DFT results

A sheet of InGaS2 (two layers, parallel, S over a hollow) was studied in PBE+D3(BJ), where its interlayer binding energy Eb of the two sheets equals 0.288 J m⁻². PdPtGeSi in Pm (1 + 1 superlattice) was studied in LDA, where its theoretical energy gap equals 0.00 eV. Within HSE06+D3(BJ)-ATM, BaCdAsF in P4/nmm, tetragonal is found to have a theoretical energy gap of 1.68 eV. FeCoNi2B4 in Pmm2, orthorhombic ((2,2) superlattice) was studied in SevenNet-l3i5 (machine-learned potential), where its volume equals 8.1 Å³ per atom. A 2D sheet of ordered GaTe0.5Se0.5 (bilayer, 180° twist, Se above a hollow site) was studied in HSE06@PBE, where its theoretical energy gap equals 1.48 eV. ordered Ga0.75Al0.25P0.5Sb0.25As0.25 in Cm, monoclinic ((3,3) superlattice) was studied in r²SCAN, where its volume equals 22.9 Å³ per atom. A 2D sheet of ZrCl (zirconium monochloride) was studied in LDA, where its enthalpy of formation equals -1.51 eV/atom. Within GGA-PBE, PdRuNi2Ge2Si2 in Pm (1 + 1 superlattice) is found to have a volume of 14.0 Å³ per atom. Ba3PBi in P6_3/mmc, hexagonal was studied in GGA-PBE, where its volume equals 42.7 Å³ per atom. Experimentally, Ir (Fm-3m) has a volume of 14.15 Å³/atom (diffraction). Ir (iridium) was studied in LDA, where its volume equals 13.9 Å³ per atom. Within LDA (VWN), a 2D sheet of WS2 (tungsten disulfide) is found to have a theoretical direct band gap of 1.902 eV. A 2D sheet of ordered In0.5Ga0.5Te (180°-twisted bilayer, Te-on-In stacking) was studied in r2SCAN+D3(BJ) (remark: doubtful), where its ionization potential equals 5.33 eV. Within GLLB-SC, PbBrCl (lead bromochloride) in Cmmm, orthorhombic ((1,1) superlattice) is found to have an effective mass of electrons of 0.39 m_e. A 2D sheet of Bi2Te3 (bismuth telluride) was studied in LDA, where its electron affinity equals 4.56 eV. Within LAK, Zr2PdPtSi4 in Pm, monoclinic ((1,1) superlattice) is found to have a N(E) within ~0.4 eV of EF of 0.294 states/eV per atom. Within TPSS, TiAl (titanium aluminide) in P-6m2, hexagonal ((1,1) superlattice) (remark: doubtful: the average over energy may be far from the value at the Fermi level itself, and can even change the other way) is found to have a N(E) within ~0.4 eV of EF of 1.051 states/eV per atom.